[PBE+U] weberite-type Ag₂F₇InNi: lattice parameter a = 7.592 Å, unit cell dimension b = 10.79 Å, cell length c = 7.974 Å [experiment: a = 7.499, b = 10.622, c = 7.822 Å (powder, on the paper's own axes)]
[GGA-PBE] rhombohedral ordered Ba₀.₅Sr₀.₅TiO₃ (R3m): lattice parameter a = 5.658 Å, cell length c = 13.95 Å, crystallographic density Dx = 5.366 g cm⁻³, mean nearest-neighbour (NN) spacing = 2.050 Å, shortest Ti–neighbor distance in the first coordination shell = 1.880 Å, maximum first-shell bond length around titanium = 1.882 Å